Simulation summary

Formula; Symmetry; System; Theory; Volume [Å³ per atom]; experiment
WNbS4; #187; -; GFN1-xTB (tight binding); 16.8; -
GaInSe2; #160; external pressure of 4 GPa; r²SCAN+D3(BJ); 24.3; -
Cd2PI; #156; ε_[11-20] = +1%, uniaxial; GGA-PBEsol; 31.1; -
bcc W; -; -; r²SCAN+rVV10; 15.9; volume = 15.85 Å³/atom (diffraction)
AlBSb2; #160; +0.75% biaxial strain parallel to (0001); r²SCAN; 24.1; -
ZrHfO4; #65; -; WC; 12.6; -
TiSnPb2O6; #99; ε_[110] = +2.4%, uniaxial; GGA-PBE; 13.9; -
Ti3Co3GeSi2; P-62m; -; r²SCAN; 13.0; -
WSnS4; Imma; -0.5% uniaxial strain along [010]; GGA-PBEsol; 22.3; -
Sn2PO4Cl; #40; -0.8% biaxial strain parallel to (001); PET-OMAD-S (machine-learned potential); 17.1; unstrained Sn2PO4Cl (Ama2): volume = 17.37 Å³/atom (diffraction)
NbY; #221; -; PET-OMat-S (machine-learned potential); 24.0; -
TlSr; #221; -; r²SCAN; 33.6; volume = 32.58 Å³/atom (diffraction)